Calculated properties

Compound & Space group & System & Functional & Remark & Result & experiment \\
\hline
MgHfTiO5 & Amm2 & - & PBEsol & doubtful & mean electron effective mass 2.99 electron masses & - \\
In2Al4NP5 & Cm & -0.75% uniaxial strain along [100] & PBEsol & - & volume 20.0 Å³ per atom & - \\
CuCrO2 & C2/m & - & PBE & - & net magnetic moment 0.00 μB per atom & - \\
ordered InSe0.75S0.25 & P-6m2 & - & LDA & doubtful: the gap is so narrow that the bands may be inverted & hole mass (harmonic mean over directions) 0.072 m_e & - \\
C15 HfZn2 & - & - & MACE-MPA-0 (machine-learned potential) & - & volume 16.4 Å³ per atom & volume = 16.34 Å³/atom (diffraction) \\
ordered Al0.5Ga0.5As & Pmn21 & - & SevenNet-l3i5 (machine-learned potential) & - & energy relative to the Pm order 0.846 meV/atom & - \\
hcp Cd & P63/mmc & biaxial ε∥ = +2%, (0001) plane & LDA & - & density of states within about 0.2 eV of the Fermi level 0.246 states/eV per atom; mean in-plane stress, positive in tension 3.241 GPa & - \\
half-Heusler NbCoSn & - & - & PET-OMat-S+D3(BJ) (machine-learned potential) & - & volume 17.2 Å³ per atom & volume = 17.53 Å³/atom (diffraction) \\